First-principles data

PBEsol+U run on rhodochrosite (MnCO3) (space group R-3c) (remark: without LO-TO splitting) finished: highest-frequency Γ mode without LO–TO splitting = 1412 1/cm; vs measured: highest zone-centre phonon = 1414 cm⁻¹ (single crystal, Raman)
DFT (r2SCAN) run on CuCdVO4 (space group Cmcm) (remark: without LO-TO splitting) finished: highest-frequency Γ mode without LO–TO splitting = 832 1/cm
DFT (r2SCAN) run on Pb4TiO6 (space group Cc, monoclinic) (remark: without LO-TO splitting) finished: highest-frequency Γ mode without LO–TO splitting = 747 1/cm
r²SCAN+rVV10 run on La2OSe2 (space group Pnma, orthorhombic) (remark: without LO-TO splitting) finished: highest-frequency Γ mode without LO–TO splitting = 449 1/cm
r²SCAN+U run on MgFeSn2O6 (space group P1, triclinic) (remark: without LO-TO splitting) finished: highest-frequency Γ mode without LO–TO splitting = 633 1/cm
DFT (r2SCAN) run on TiNbN2 (space group P4/mmm) (remark: has imaginary modes; without LO-TO splitting) finished: highest-frequency Γ mode without LO–TO splitting = 532 1/cm
DFT (r2SCAN) run on filled skutterudite CeRu4P12 (remark: without LO-TO splitting) finished: highest-frequency Γ mode without LO–TO splitting = 421 1/cm
r²SCAN+rVV10 run on Ba3LaInS6 (space group R-3c, rhombohedral) (remark: without LO-TO splitting) finished: highest-frequency Γ mode without LO–TO splitting = 305 1/cm
DFT (r2SCAN) run on Bi2Pd(SeO3)4 (space group P21/c) (remark: without LO-TO splitting) finished: highest-frequency Γ mode without LO–TO splitting = 833 1/cm
r²SCAN+rVV10 run on KSbSe2 (space group P-1) (remark: without LO-TO splitting) finished: highest-frequency Γ mode without LO–TO splitting = 227 1/cm
r²SCAN+rVV10 run on NbOI2 (niobium oxydiiodide) (space group C2, monoclinic) (remark: without LO-TO splitting) finished: highest-frequency Γ mode without LO–TO splitting = 463 1/cm; vs measured: highest zone-centre phonon = 612 cm⁻¹ (Raman)
DFT (r2SCAN) run on Ca4HfN4 (space group P-1, triclinic) (remark: without LO-TO splitting) finished: highest-frequency Γ mode without LO–TO splitting = 708 1/cm
r²SCAN+U run on Ni2Fe3P6TeO24 (space group R3, rhombohedral) (remark: without LO-TO splitting) finished: highest-frequency Γ mode without LO–TO splitting = 1230 1/cm
r²SCAN+U run on AgW(PO4)2 (space group C2/m) (remark: without LO-TO splitting) finished: highest-frequency Γ mode without LO–TO splitting = 1264 1/cm
DFT (r2SCAN) run on CuNO3 (cuprous nitrate) (space group R-3c, rhombohedral) (remark: without LO-TO splitting) finished: highest-frequency Γ mode without LO–TO splitting = 1275 1/cm
r²SCAN+U run on MgFeF5 (space group C2/c, monoclinic) (remark: has imaginary modes; without LO-TO splitting) finished: highest-frequency Γ mode without LO–TO splitting = 640 1/cm
r²SCAN+U run on MgNiGe2O6 (space group C2/c, monoclinic) (remark: without LO-TO splitting) finished: highest-frequency Γ mode without LO–TO splitting = 887 1/cm
DFT (r2SCAN) run on Nb2FePtSn2 (space group I-42d, tetragonal) (remark: without LO-TO splitting) finished: highest-frequency Γ mode without LO–TO splitting = 273 1/cm
DFT (r2SCAN) run on YBiO3 (space group Pnma, orthorhombic) (remark: without LO-TO splitting) finished: highest-frequency Γ mode without LO–TO splitting = 552 1/cm
DFT (r2SCAN) run on BaSrZrSnO6 (space group F-43m, cubic) (remark: has imaginary modes; without LO-TO splitting) finished: highest-frequency Γ mode without LO–TO splitting = 807 1/cm
DFT (r2SCAN) run on RhSn2 (space group I4/mcm, tetragonal) (remark: without LO-TO splitting) finished: highest-frequency Γ mode without LO–TO splitting = 228 1/cm
DFT (r2SCAN) run on cubic barium bismuth oxide (space group Fm-3m, cubic) (remark: has imaginary modes; without LO-TO splitting) finished: highest-frequency Γ mode without LO–TO splitting = 530 1/cm; vs measured: BaBiO3 (monoclinic distorted perovskite, C2/m): highest zone-centre phonon = 570 cm⁻¹ (Raman scattering)
r²SCAN+U run on Co3Fe(PO4)4 (space group Pm, monoclinic) (remark: without LO-TO splitting) finished: highest-frequency Γ mode without LO–TO splitting = 1185 1/cm
DFT (r2SCAN) run on V3GeC (space group Cmcm, orthorhombic) (remark: without LO-TO splitting) finished: highest-frequency Γ mode without LO–TO splitting = 724 1/cm